Computed values

1. MgHg3Se2Te2 (space group P3m1): PET-OMat-S (machine-learned potential) min. optical phonon freq. at Γ (imag. as negative) 19.04 cm-1
2. Ag8InSn2 (space group C2/m): TM enthalpy of formation -0.06 eV atom⁻¹
3. C40 niobium disilicide (space group P6222): PET-OMat-S (machine-learned potential) elastic Debye temperature θD 629.3 K; vs lab value: Debye temperature 688 K (from elastic constants, resonant ultrasound)
4. YAgSSe (space group P21): HSE calculated E_gap 1.97 eV